Simulation summary

Task: estimate the GLLB-SC result for ordered Ge1.5Si1.5N4 [P-6].
Answer: theoretical bandgap 4.66 eV

Q: What does LDA give for CrMnB8 [C2/m]?
A: The theoretical bandgap is 0.00 eV.

Task: estimate the GW (G0W0@PBE) result for InBiS2 [P3m1].
Answer: theoretical bandgap 1.74 eV

Q: What does PBE give for LiMg6InO8 [P4/mmm]?
A: The theoretical bandgap is 2.22 eV.

Task: estimate the LDA result for ordered CoGe0.25Si0.75 [P2_1].
Answer: theoretical bandgap 0.00 eV

Task: estimate the PBE result for YNb [Cm] (uniaxial [100] strain of -1%).
Answer: theoretical bandgap 0.00 eV

In the lab, unstrained ReAl6 (Cmcm) shows a band gap of 0 eV (a metal, no gap).
Q: What does PBE give for ReAl6 [Cmcm] (+0.8% uniaxial strain along [100])?
A: The theoretical bandgap is 0.00 eV.

As measured, MoSSe (P3m1) has a band gap of 1.96 eV (film, 1 layer, 13 K, scanning tunnelling spectroscopy).
Task: estimate the HSE06@PBE result for MoSSe [P3m1] (+1% (0001) biaxial strain).
Answer: theoretical bandgap 0.69 eV

Q: What does PBEsol give for SnSiO4 [I41/a]?
A: The theoretical bandgap is 1.67 eV.

Q: What does GW (G0W0@PBEsol) give for In2AlP2Sb [Imm2]?
A: The theoretical bandgap is 0.87 eV.

Task: estimate the WC+SOC result for ordered Si0.375Ge0.625 [P-43m] (remark: doubtful: the gap is so narrow that the bands may be crossed or inverted).
Answer: theoretical bandgap 0.13 eV

Q: What does GW (G0W0@PBE) give for Hf3SiO8 [P2/m]?
A: The theoretical bandgap is 4.64 eV.

Task: estimate the GW (G0W0@PBE) result for CaSrHf2O6 [P4/mmm] (at 12 GPa).
Answer: theoretical bandgap 5.59 eV

Task: estimate the PBE result for ZnSnSi2O7 [C2].
Answer: theoretical bandgap 2.96 eV

Q: What does r2SCAN give for SnReSe2Te2 [Pm] (P = 4.5 GPa)?
A: The theoretical bandgap is 0.00 eV.

Q: What does LDA give for In4SbAlN6 [P3m1]?
A: The theoretical bandgap is 0.00 eV.

As measured, unstrained PbFCl (P4/nmm) has a band gap of 5.2 eV (single crystal, reflection spectroscopy).
Task: estimate the HSE06 result for matlockite (PbFCl) (-0.75% (001) biaxial strain).
Answer: theoretical bandgap 4.50 eV

In the lab, Mg0.5Zn0.5O (alloy) shows a band gap of 4.5 eV (film, metastable solid solution).
Task: estimate the HSE06@PBE result for ordered Mg0.5Zn0.5O [Pmm2] (ordered variant in Pmm2).
Answer: theoretical bandgap 3.34 eV

Q: What does HSE06@PBE give for SO2 [P4_32_12]?
A: The theoretical bandgap is 4.22 eV.

Task: estimate the r2SCAN result for ordered InP0.375As0.625 [Pm] (+1% (001) biaxial strain).
Answer: theoretical bandgap 0.29 eV

Q: What does AM05 give for ordered Zr0.2Ti0.8N [I4/m] (uniaxial [100] strain of +2.4%)?
A: The theoretical bandgap is 0.00 eV.

Experiment gives unstrained LaCrGe3 (hexagonal, P63/mmc) a band gap of 0 eV (metallic, no gap).
Q: What does LDA give for LaCrGe3 [P6_3/mmc] (-1.5% (10-10) biaxial strain)?
A: The theoretical bandgap is 0.00 eV.

In the lab, unstrained SnS (orthorhombic (GeS-type, Pnma)) shows a band gap of 1.16 eV (single crystal, 20 K, x-polarised optical absorption).
Task: estimate the optB88-vdW result for SnS [Imm2] (-2.4% (010) biaxial strain).
Answer: theoretical bandgap 0.00 eV

Q: What does PBEsol give for In2GaAlS6 [P-6m2]?
A: The theoretical bandgap is 0.32 eV.

Q: What does r2SCAN give for IrCo3Si4 [R3] (uniaxial [0001] strain of +1%)?
A: The theoretical bandgap is 0.00 eV.

Q: What does r2SCAN give for Be3Cd2Zn2Te7 [R3m]?
A: The theoretical bandgap is 1.87 eV.

Q: What does revPBE give for Fe3Co2Pd [P4/mmm] (in the unit cell of Fe3Co2Ni)?
A: The theoretical bandgap is 0.00 eV.

Q: What does HSE06@PBE give for pyrite-type CdSe2 [Pa-3]?
A: The theoretical bandgap is 1.53 eV.

Task: estimate the PBE0@PBE result for Ba3ZrSn2O9 [P4/mmm] (+1.2% biaxial strain in the (001) plane).
Answer: theoretical bandgap 3.35 eV

Task: estimate the HSE06@PBE result for ordered W0.75Mo0.25O3 [I4mm] (uniaxial [001] strain of -0.8%).
Answer: theoretical bandgap 1.99 eV

Task: estimate the PBEsol result for Lu3InN [Pm-3m] (on the lattice of Pr3InN).
Answer: theoretical bandgap 0.00 eV

Task: estimate the PBE result for CsGeI2Br [Pmmm] (+1% uniaxial strain along [100]).
Answer: theoretical bandgap 1.64 eV